V6AlGe (vanadium aluminum germanide) in Pm-3, No. 200, neutral vanadium-on-germanium antisite defect, 32-atom supercell, referenced to the pure elements by MACE-MPA-0 (machine-learned potential) -> formation energy 1.39 eV
BaAl2S2Se2 in Cccm, No. 66 by DD-r2SCANH -> calculated widest gap near the Fermi level 5.099 eV, calculated gap between filled and empty levels 5.099 eV
Sr2MoO5 (strontium molybdenum oxide) in C2/m, No. 12 by r2SCAN -> calculated widest gap near the Fermi level 2.753 eV, calculated gap between filled and empty levels 2.753 eV
TiSnPtS6 in R3, sheet, 3 layers by mTASK (remark: doubtful: the cells may differ in a second way, such as a distortion that only some of them made, so their differences needn't come from the stated change) -> ionization potential 6.76 eV
NiPS in P21/c, No. 14, (100)-oriented surface, d_slab = 11.0 Å by HSE06 -> calculated band gap 0.00 eV
TaNO in C2/m, No. 12, (001)-oriented surface, d_slab = 19.2 Å by r2SCAN -> ionization potential 6.28 eV
WVS3Te in P3m1, No. 156, point defect As_{S} (site 5 of 6), sublattice concentration 1/18 by HSE06+D3(BJ) -> largest spin moment on one atom 1.201 μB
Ca2Fe2Ge2N in C2/m, No. 12 by BEEF-vdW -> density of states within about 0.2 eV of the Fermi level 0.490 states/eV per atom
In6GaP6Sb in Cm, No. 8, point defect Ga_{In}× (site 1 of 6), supercell size: 42 atoms by HSE06 (remark: doubtful: the run may have ended in a false, metastable or unconverged electronic or spin state) -> calculated gap between filled and empty levels 0.162 eV
In7P4Sb3 in P1, neutral P vacancy (site 3 of 4), 28-atom cell, from the pure elements by MS0 (remark: doubtful: it includes the strain energy of another functional's geometry) -> formation energy 2.28 eV
Y-Au-Zn compound Y4Au3Zn in P4/mmm, No. 123, point defect V_{Au}× (8-fold site), 32-atom supercell, referenced to the pure elements by PBEsol (remark: doubtful) -> formation energy 2.06 eV
HfNbAg in P4/nmm, (001) surface, 9.6 Å film by r2SCAN+D3(BJ)-ATM+SOC -> surface energy 3.41 J/m2
double perovskite calcium magnesium tungstate, (010)-oriented surface, d_slab = 5.6 Å by HISS+SOC -> ionization potential 6.53 eV
LaPdNiSb2 (lanthanum palladium nickel antimonide) in P4/nmm, No. 129, (100)-oriented surface, d_slab = 6.8 Å by r2SCAN -> work function 4.02 eV
Ba-Pt-Pd compound Ba8Pt3Pd2 in C2/m, No. 12 by r2SCAN -> volume 40.6 Å³/atom
Hf-Ti-Ir-Zn compound HfTiIr4Zn2 in I-4m2, No. 119 by r2SCAN -> volume 14.8 Å³/atom
U-Ni-Al compound U2Ni3Al in P63/mmc, No. 194, (10-10)-oriented surface, d_slab = 4.5 Å by r2SCAN -> density of states within about 0.2 eV of the Fermi level 0.896 states/eV per atom, spin polarisation near the Fermi level 39.90 %, largest spin moment on one atom 2.457 μB
Ag-Cu compound Ag3Cu in P4/nmm, No. 129, point defect Au_{Cu}, 12.5% Au doping by OFR2 -> density of states within about 0.4 eV of the Fermi level 0.297 states/eV per atom
Ta2Nb3C2N3 in P3m1, No. 156, point defect V_{N}× (site 2 of 3), 40-atom supercell, referenced to the pure elements by PBEsol -> formation energy 4.00 eV
Ti3Pd in Pm-3n, Hg substituting for Pd, 1 in 8 by HSE06 -> density of states within about 0.4 eV of the Fermi level 0.819 states/eV per atom
Ta-Nb-Au compound Ta2Nb3Au in Cmmm, No. 65 by HSE06 -> volume 17.7 Å³/atom
Ti6ZnAs2 (titanium zinc arsenide) in P-62m, No. 189 by r2SCAN -> formation energy -0.67 eV/atom
Y-Pd-Zn compound YPd4Zn8 in C2/m, No. 12, point defect Al_{Zn} (12-fold site), sublattice concentration 1/16 by PBEsol -> density of states within about 0.4 eV of the Fermi level 0.425 states/eV per atom
V-Au compound V2Au3 in P4/nmm, No. 129, (110)-oriented surface, d_slab = 9.3 Å by r2SCAN (remark: not the ground state; doubtful: the cells may be in different spin or electronic states, so their differences needn't come from the stated change) -> magnetic moment 0.59 μB/atom
Ca6ZrSe8 (calcium zirconium selenide) in I4/mmm, No. 139, point defect I_{Se} (6-fold site), sublattice concentration 1/16 by LDA -> calculated widest gap near the Fermi level 1.675 eV, calculated gap between filled and empty levels 0.000 eV
CsCaHClF in Pmmm, No. 47 by LDA -> shear modulus (Hill average) 21.03 GPa, Young's modulus (Hill average) 53.19 GPa, Poisson's ratio (Hill average) 0.265, longitudinal speed of sound in a polycrystal 4.390 km/s, transverse speed of sound in a polycrystal 2.483 km/s, elastic Debye temperature 292.3 K
NbAs2 in C2/m, Ni substituting for As (8-fold site), 1 in 24 by HSE06 -> calculated gap between filled and empty levels 0.000 eV
Y-Ir-Sn compound YIrSn in Pnma, No. 62, point defect Cu_{Ir}, sublattice concentration 1/8 by PET-OMAD-S (machine-learned potential) -> substitution energy 0.69 eV
Ta-Mn-Cd compound TaMn4Cd in F-43m, No. 216 by AM05 -> density of states within about 0.4 eV of the Fermi level 1.232 states/eV per atom, spin polarisation near the Fermi level 27.06 %, largest spin moment on one atom 0.503 μB
eulytite (bismuth orthosilicate), point defect Zn_{Si}, sublattice concentration 1/6 by HSE06 -> calculated widest gap near the Fermi level 4.400 eV, calculated gap between filled and empty levels 0.302 eV, net spin moment of the cell 2 μB, largest spin moment on one atom 0.148 μB [experiment: undoped Bi4Si3O12 (I-43d): optical gap 4.35 eV (single crystal, transmission cut-off wavelength)]
SrZnOTe in Cmc21, No. 36 by HSE06 -> calculated smallest direct gap 2.749 eV
MgSc2SnO6 (magnesium scandium tin oxide) in R3, No. 146, point defect Cu_{Mg}, sublattice concentration 1/4 by r2SCAN+D3(BJ) -> net spin moment of the cell 1 μB, largest spin moment on one atom 0.685 μB